{"formula": "tetragonal B2PAs", "sg": "P-4m2, no. 115", "xc": "DFT-PBEsol", "volume per atom [Å^3/atom]": 13}
{"formula": "orthorhombic TiAgCuFr2S4", "sg": "C222, no. 21", "xc": "DFT (r2SCAN)", "volume per atom [Å^3/atom]": 28}
{"formula": "tetragonal NiCu5Pt2", "sg": "I4/mmm, no. 139", "case": "under biaxial strain of +1% in the (100) plane", "xc": "BEEF-vdW", "volume per atom [Å^3/atom]": 13}
{"formula": "tetragonal In2SeBr4", "sg": "I4/mmm, no. 139", "xc": "B1WC", "volume per atom [Å^3/atom]": 33}
{"formula": "triclinic GaAlAg2SSe3", "sg": "P1, no. 1", "xc": "r²SCANh", "volume per atom [Å^3/atom]": 24}
{"formula": "RhSi2", "sg": "Fm-3m", "xc": "SG4", "volume per atom [Å^3/atom]": 15}
{"formula": "tetragonal Zn2Mg3Se5", "sg": "I-4m2, no. 119", "case": "uniaxial strain ε = +2% along [110]", "xc": "LDA+U", "volume per atom [Å^3/atom]": 24}
{"formula": "TiNbSiC", "sg": "P-6m2", "xc": "PET-OMat-S (machine-learned potential)", "volume per atom [Å^3/atom]": 14}
{"formula": "6H-silicon carbide", "sg": "P63mc, no. 186", "case": "under biaxial strain of +1.6% in the (0001) plane", "xc": "DFT (r2SCAN)", "volume per atom [Å^3/atom]": 11, "expt.": "unstrained SiC (6-layer polytype, P63mc): volume 10.36 Å³/atom (diffraction)"}
{"formula": "rhombohedral ZnSrAsI", "sg": "R-3m, no. 166", "xc": "PET-OMat-S+D3(BJ) (machine-learned potential)", "volume per atom [Å^3/atom]": 29}
{"formula": "rhombohedral Cd2HgBeS4", "sg": "R3m, no. 160", "xc": "hybrid DFT (HSE06)", "volume per atom [Å^3/atom]": 23}
{"formula": "rhombohedral SmKSe2", "sg": "R-3m, no. 166", "case": "P = 1 GPa", "xc": "CHGNet 0.3.0 (machine-learned potential)", "volume per atom [Å^3/atom]": 30}